{"compound": "SiO2", "space_group": "Pccn", "method": "HSE06@PBE", "theoretical electronic band gap [eV]": 7.56, "experiment": "SiO2 (amorphous, fused silica): band gap 8.9 eV"}
{"compound": "InGa3Te4", "space_group": "P3m1", "method": "HSE06@PBE", "theoretical electronic band gap [eV]": 0.91}
{"compound": "AlB2N3", "space_group": "Amm2", "method": "SCAN", "theoretical electronic band gap [eV]": 2.73}
{"compound": "M-YNbO4", "system": "-2.4% strain along the [100] axis, no transverse cell relaxation", "method": "GGA-PBE", "theoretical electronic band gap [eV]": 3.48, "experiment": "unstrained YNbO4 (monoclinic fergusonite, C2/c): band gap 4.55 eV (powder, UV-vis diffuse reflectance)"}
{"compound": "NaCuO", "space_group": "I4/mmm", "method": "PBE0", "theoretical electronic band gap [eV]": 3.36}
{"compound": "Ba3HfTi2O9", "space_group": "P4mm", "method": "HSE", "theoretical electronic band gap [eV]": 3.28}
{"compound": "CdPbO2", "space_group": "P4/nmm", "method": "r²SCAN+rVV10", "theoretical electronic band gap [eV]": 1.55}
{"compound": "Ta2IrAl", "space_group": "Pmmm", "method": "GGA-PBE", "theoretical electronic band gap [eV]": 0.00}
{"compound": "HfPtSe2Te2", "space_group": "P2/m", "method": "r²SCAN+D3(BJ)", "theoretical electronic band gap [eV]": 0.00}
{"compound": "GeTiO3", "space_group": "Amm2", "method": "GGA-PBEsol", "theoretical electronic band gap [eV]": 1.82}
{"compound": "InGa3Al2As6", "space_group": "P3m1", "method": "HSE06+D3(BJ)", "theoretical electronic band gap [eV]": 1.11}
{"compound": "WRu3O8", "space_group": "Pmmm", "system": "(001) biaxial strain, ε∥ = +1%, ε⊥ = 0", "method": "r²SCAN", "theoretical electronic band gap [eV]": 0.00}
{"compound": "AgAu2In", "space_group": "F-43m", "method": "RPBE", "theoretical electronic band gap [eV]": 0.00}
{"compound": "CsBaClI2", "space_group": "P4/mmm", "method": "HSE06@PBE", "theoretical electronic band gap [eV]": 4.60}
{"compound": "V2WTi", "space_group": "Fm-3m", "system": "same cell size and shape as V2WMo", "method": "GGA-PBEsol", "theoretical electronic band gap [eV]": 0.00}
{"compound": "WMo3N4", "space_group": "Fmm2", "system": "-1.6% strain applied along the [010] axis", "method": "GGA-PBEsol", "theoretical electronic band gap [eV]": 0.00}
{"compound": "cubic perovskite RbPbBr3", "system": "at 6 GPa", "method": "GGA-PBE", "theoretical electronic band gap [eV]": 0.85}
{"compound": "HfSiSe", "space_group": "P4/nmm", "method": "r²SCAN+rVV10", "theoretical electronic band gap [eV]": 0.00}
{"compound": "NiCO3", "space_group": "R-3c", "system": "spins ferromagnetic", "method": "r²SCAN", "theoretical electronic band gap [eV]": 2.42}
{"compound": "Hf3S5Te", "system": "sheet", "method": "HSEsol", "theoretical electronic band gap [eV]": 0.70}
{"compound": "ScTaO4", "space_group": "P-4m2", "system": "same cell size and shape as YTaO4", "method": "GGA-PBEsol", "theoretical electronic band gap [eV]": 2.54}
{"compound": "Hf3Cu4Ge2", "space_group": "P-62m", "method": "PW91+SOC", "theoretical electronic band gap [eV]": 0.00}
{"compound": "GaAlN2", "space_group": "P3m1", "system": "+0.5% (10-10) biaxial strain", "method": "LDA", "theoretical electronic band gap [eV]": 2.80}
{"compound": "ZnO", "space_group": "P63mc", "method": "PBEsol+D3(BJ)", "theoretical electronic band gap [eV]": 0.59, "experiment": "ZnO (phase not stated): band gap 3.37 eV (bulk literature value)"}
{"compound": "In4TeSeS2", "space_group": "P3m1", "method": "HSE06@PBE", "theoretical electronic band gap [eV]": 0.70}
{"compound": "MgAl2S4", "space_group": "Fd-3m", "method": "GGA-PBEsol", "theoretical electronic band gap [eV]": 2.43, "experiment": "MgAl2S4 (Pnma): band gap 4.14 eV (single crystal, 300 K, optical energy gap)"}
{"compound": "Ta4SnSe10", "space_group": "R3m", "system": "+1.2% (0001) biaxial strain", "method": "LDA", "theoretical electronic band gap [eV]": 0.00}
{"compound": "ZrWC", "space_group": "P3m1", "system": "same cell size and shape as TiWC", "method": "GGA-PBE", "theoretical electronic band gap [eV]": 0.00}
{"compound": "Hg4Se3S", "space_group": "P-43m", "method": "revPBE+D3(BJ)", "theoretical electronic band gap [eV]": 0.00}
{"compound": "Ge2SiN4", "space_group": "R3m", "system": "+0.75% biaxial strain in the (0001) plane", "method": "GGA-PBE", "theoretical electronic band gap [eV]": 1.89}
{"compound": "HfZrO4", "space_group": "P21/m", "system": "-1.2% (010) biaxial strain", "method": "mBJ", "theoretical electronic band gap [eV]": 5.32}
{"compound": "ZnTa2O6", "space_group": "P42/mnm", "system": "-1.6% strain applied along the [110] axis", "method": "PBE0@PBE", "theoretical electronic band gap [eV]": 5.37, "experiment": "unstrained ZnTa2O6 (Pbcn): band gap 4.36 eV"}